Calculated properties

With GGA-PBEsol, we obtain for A-type lutetium oxide in P3̄m1 ((0001)-plane biaxial strain: -0.75%) a lattice constant a of 3.537 angstrom, a c-axis length of 5.766 angstrom, a mass per unit volume of 10.58 g/cc, an average distance from each atom to its closest neighbor of 2.205 angstrom, a minimum first-shell distance around Lu of 2.133 angstrom and a distance from Lu to its farthest first-shell neighbor of 2.494 angstrom. As measured, unstrained Lu2O3 (cubic, Ia-3) has a density of 9.41 g/cm³ (298 K).

Calculations on Ru2CoNiSi8 in Cm (-2% uniaxial strain along [010]) with GGA-PBEsol yield a distance from Si to its farthest first-shell neighbor of 2.811 angstrom and an average lateral strain of 0.750 %.

With GGA-PBEsol, we obtain for cubic LaNiO₃ (pressure: 3 GPa) (remark: doubtful) an electronic density of states near the Fermi level (within about 0.2 eV) of 0.249 states/eV per atom.

Calculations on AgCo₂O₈P₂ in P2₁/c with PBE+U yield a net spin moment of 0.00 Bohr magnetons per atom.

Calculations on Hg₂Te₃Zn in Imm2 (under biaxial strain of +1.5% in the (010) plane, other dimensions fixed) with Stillinger-Weber (force field) yield a strain energy of 4.563 meV/atom and a direction-averaged in-plane stress σip (positive for tension) of 1.498 GPa.

With GGA-PBEsol, we obtain for AgNaS₄Sc₂ in C2/m (pressure: 1 GPa) an average volume per atom of 18.7 Å³/atom.

Calculations on beryllium oxide (BeO) in F4̄3m ((111)-plane biaxial strain: -0.8%) with WC yield an average volume per atom of 6.8 Å³/atom. When unstrained BeO (P63mc) is measured, the volume is 6.90 Å³/atom (diffraction).

Calculations on double perovskite Ba₂O₆OsZn (pressure: 3 GPa) with LDA yield a net spin moment of 0.14 Bohr magnetons per atom.